crystal & space group & case & functional & average volume per atom [Å³/atom] & experiment \\
\hline
MnBe$_{2}$Sb & P4/nmm & - & r2SCAN+rVV10 & 14 & - \\
CoRhBi$_{2}$ & Pmm2 & - & r2SCAN+rVV10 & 23 & - \\
Pd$_{2}$S & P$\bar{4}$m2 & nonmagnetic calculation & r2SCAN+rVV10 & 17 & - \\
LaPt & Cmcm & - & r2SCAN & 25 & - \\
U$_{3}$N$_{5}$ & R$\bar{3}$m & - & r2SCAN & 13 & - \\
monoclinic CrF8Ti & P21 & - & r2SCAN+U+rVV10 & 12 & - \\
LaTiSbS$_{6}$ & P2$_{1}$/m & - & r2SCAN+rVV10 & 24 & - \\
C$_{8}$HS & P1 & - & r2SCAN+rVV10 & 11 & - \\
VMoO$_{5}$ (vanadyl molybdate) & Cc & - & r2SCAN+U & 14 & VMoO5 (P4/n): volume = 13.30 Å³/atom (diffraction) \\
Fe$_{3}$Co$_{2}$ & R$\bar{3}$m & - & r2SCAN & 11 & - \\
AgAsSe$_{3}$ & Pna2$_{1}$ & - & r2SCAN+rVV10 & 27 & - \\
TlLaO3 & P63/mmc & - & HSE06 & 16 & - \\
NaLi4Sc6Cr3O6(CO3)10 & P-1 & - & r2SCAN & 10 & - \\
YMg3AsP2 & R3m & - & r2SCAN+rVV10 & 21 & - \\
Co$_{4}$Rh$_{5}$Be$_{3}$ & P4/mmm & - & r2SCAN & 11 & - \\
WB$_{2}$O$_{5}$ & P2$_{1}$/c & - & r2SCAN & 8 & - \\
CuTiSbS$_{4}$ & Pnma & - & r2SCAN+rVV10 & 20 & - \\
hexagonal Fe$_{3}$Sn & - & - & r2SCAN & 14 & volume = 13.98 Å³/atom (diffraction) \\
SrY$_{3}$HfN$_{5}$ & P2$_{1}$/m & - & r2SCAN & 15 & - \\
CuFeRh$_{2}$O$_{5}$ & P6$_{3}$/mmc & - & r2SCAN+U & 11 & - \\
Cu$_{4}$OI$_{2}$ & C2 & - & r2SCAN+rVV10 & 21 & - \\
Sc$_{2}$MnAlBi & P6$_{3}$/mmc & - & r2SCAN+rVV10 & 22 & - \\
BaAu$_{2}$S$_{2}$ & I4$_{1}$/amd & - & r2SCAN & 27 & volume = 26.10 Å³/atom (293 K, diffraction) \\
Ga$_{2}$RuO$_{6}$ & Pnnm & - & r2SCAN & 12 & - \\
Cs$_{12}$TiPb$_{5}$Sn$_{3}$S$_{4}$ & P1 & - & r2SCAN+rVV10 & 44 & - \\
AgScIr$_{2}$O$_{6}$ & Cmmm & - & r2SCAN & 11 & - \\
NiFe$_{2}$O$_{4}$ (diiron nickel tetraoxide) & Imma & - & r2SCAN & 10 & - \\
Cu$_{3}$Sb$_{2}$ & P3 & - & r2SCAN+rVV10 & 19 & - \\
Fe$_{2}$PdAg & P4/mmm & - & r2SCAN & 14 & - \\
SrMgFe$_{4}$O$_{8}$ & P$\bar{3}$1m & - & HSE06 & 12 & - \\
Ni$_{2}$Ge$_{3}$O$_{6}$(CO$_{3}$)$_{2}$ & C2/m & - & HSE06 & 11 & - \\
Pd$_{20}$Te$_{7}$ & R$\bar{3}$ & - & r2SCAN & 17 & - \\